First-principles data

MACE-MPA-0 (machine-learned potential) predicts that cubic NNi3Sn (Pm-3m, no. 221) (biaxially strained by +3% in the (111) plane, cell otherwise fixed) (remark: without LO-TO splitting) has a top zone-centre optical mode of 338 cm^-1.
DFT (PBEsol) gives hexagonal ordered Cs2NaAs0.5P0.5 (P-6m2, no. 187) (remark: without LO-TO splitting) a top zone-centre optical mode of 160 cm^-1.
DFT (r2SCAN) gives NiCu3Ag2 (P-3m1) (-1% uniaxial strain along [0001]) (remark: without LO-TO splitting) a top zone-centre optical mode of 274 cm^-1.
hybrid DFT (HSE06) gives monoclinic S5SeSr6 (C2/m, no. 12) (ε_biax = +2.25% in the (001) plane) (remark: without LO-TO splitting) a top zone-centre optical mode of 230 cm^-1.
DFT (PBEsol) gives monoclinic PdSn3Y2 (Cm, no. 8) (remark: without LO-TO splitting) a top zone-centre optical mode of 212 cm^-1.
DFT (r2SCAN) gives orthorhombic ordered Ge0.5Si0.5O2 (Cmmm, no. 65) (remark: without LO-TO splitting) a top zone-centre optical mode of 906 cm^-1.
DFT (PBEsol) gives trigonal ordered In0.25Ga0.75P0.75Sb0.25 (P3m1, no. 156) (ε_biax = -1.6% in the (11-20) plane) (remark: without LO-TO splitting) a top zone-centre optical mode of 377 cm^-1.
PET-OMat-S (machine-learned potential) predicts that tetragonal Fe3Si4 (I4/mmm, no. 139) (remark: without LO-TO splitting) has a top zone-centre optical mode of 478 cm^-1.
PET-OMat-S (machine-learned potential) predicts that tetragonal AuPt2Sn (P4/mmm, no. 123) (remark: without LO-TO splitting) has a top zone-centre optical mode of 146 cm^-1.
MACE-MPA-0 (machine-learned potential) gives rhombohedral Ni2SbSn (R-3m, no. 166) (with the lattice vectors of Au2SnSb) (remark: without LO-TO splitting) a top zone-centre optical mode of 222 cm^-1.
PET-OMat-S (machine-learned potential) predicts that orthorhombic Al2MoRu3 (Cmmm, no. 65) (remark: without LO-TO splitting) has a top zone-centre optical mode of 327 cm^-1.
PET-OMat-S (machine-learned potential) gives hexagonal N6Ru3Ta2V (P-6m2, no. 187) (remark: without LO-TO splitting) a top zone-centre optical mode of 638 cm^-1.
PET-OMat-S (machine-learned potential) gives rhombohedral F6InNi (R-3, no. 148) (uniaxial strain ∥ [0001]: +3%, transverse dimensions constant) (remark: without LO-TO splitting) a top zone-centre optical mode of 608 cm^-1.
DFT (r2SCAN) predicts that tetragonal O5SSc2Sr3 (P4/mmm, no. 123) (ε_biax = +1.5% in the (001) plane) (remark: without LO-TO splitting) has a top zone-centre optical mode of 745 cm^-1.
rev-vdW-DF2 gives rhombohedral H2HfSe (R3m, no. 160) (ε_biax = -2.25% in the (0001) plane) (remark: without LO-TO splitting) a top zone-centre optical mode of 1524 cm^-1.
SevenNet-0 (machine-learned potential) predicts that rhombohedral C2KO6Sc (R-3, no. 148) (remark: without LO-TO splitting) has a top zone-centre optical mode of 1364 cm^-1.
hybrid DFT (HSE06) predicts that AlFeB2O6 (R-3) (remark: not the ground state; without LO-TO splitting) has a top zone-centre optical mode of 1269 cm^-1.
DFT (PBEsol) gives cubic GaNSc3 (Pm-3m, no. 221) (remark: without LO-TO splitting) a top zone-centre optical mode of 541 cm^-1.
DFT (r2SCAN) gives orthorhombic O6PdPt2Sr (Cmmm, no. 65) (ε_biax = +4.5% in the (100) plane) (remark: without LO-TO splitting) a top zone-centre optical mode of 665 cm^-1.
DFT (PBEsol) gives tetragonal Mn2P (dimanganese phosphide) (I4/mcm, no. 140) (under +2.4% shear between [001] and [110]) (remark: without LO-TO splitting) a top zone-centre optical mode of 514 cm^-1.
DFT (PBEsol) gives calcite-type magnesium carbonate (remark: without LO-TO splitting) a top zone-centre optical mode of 1449 cm^-1. Experimentally, MgCO3 (R-3c) has a highest zone-centre phonon of 1446 cm⁻¹ (single crystal, Raman).
DFT (PBEsol) predicts that orthorhombic Cs2Pd2PtSe4 (Fmmm, no. 69) (ε_biax = +0.75% in the (010) plane) (remark: without LO-TO splitting) has a top zone-centre optical mode of 248 cm^-1.
DFT (r2SCAN) predicts that orthorhombic nickel germanide (Pnma, no. 62) (-1% uniaxial strain parallel to [001]) (remark: without LO-TO splitting) has a top zone-centre optical mode of 280 cm^-1.
PET-OMat-S (machine-learned potential) predicts that tetragonal TaTe4 (tantalum tetratelluride) (P4/mcc, no. 124) (under +3.38% shear between [110] and [001]) (remark: without LO-TO splitting) has a top zone-centre optical mode of 178 cm^-1.
hybrid DFT (HSE06) gives SrLaCo (Cmcm) (remark: without LO-TO splitting) a top zone-centre optical mode of 210 cm^-1.
DFT (PBEsol) predicts that monoclinic ordered Cs2Si0.5Ge0.5S3 (Cm, no. 8) (at a pressure of 8 GPa) (remark: without LO-TO splitting) has a top zone-centre optical mode of 605 cm^-1.
PBEsol+D3 gives KLiCu2Br4 (I222) (+1% uniaxial strain along [010], other dimensions held) (remark: without LO-TO splitting) a top zone-centre optical mode of 351 cm^-1.
DFT (r2SCAN) gives tetragonal CuOSeY (P4/nmm, no. 129) (at a pressure of 7.5 GPa) (remark: without LO-TO splitting) a top zone-centre optical mode of 560 cm^-1.
DFT (r2SCAN) predicts that tetragonal CuNa2PS4 (I-4, no. 82) (remark: without LO-TO splitting) has a top zone-centre optical mode of 514 cm^-1.
DFT (PBEsol) predicts that In3GaSeS3 (Pm) (-3% biaxial strain in the (001) plane, other dimensions held) (remark: doubtful: it relaxed to a cell whose proportions differ from the given one's by over 8%; without LO-TO splitting) has a top zone-centre optical mode of 332 cm^-1.
PET-OMat-S (machine-learned potential) gives monoclinic BrI2Sc (P21/m, no. 11) (remark: doubtful: it relaxed to a cell whose proportions differ from the given one's by over 8%; without LO-TO splitting) a top zone-centre optical mode of 254 cm^-1.
hybrid DFT (HSE06) predicts that CdNb2O6 (C2/m) (remark: without LO-TO splitting) has a top zone-centre optical mode of 877 cm^-1.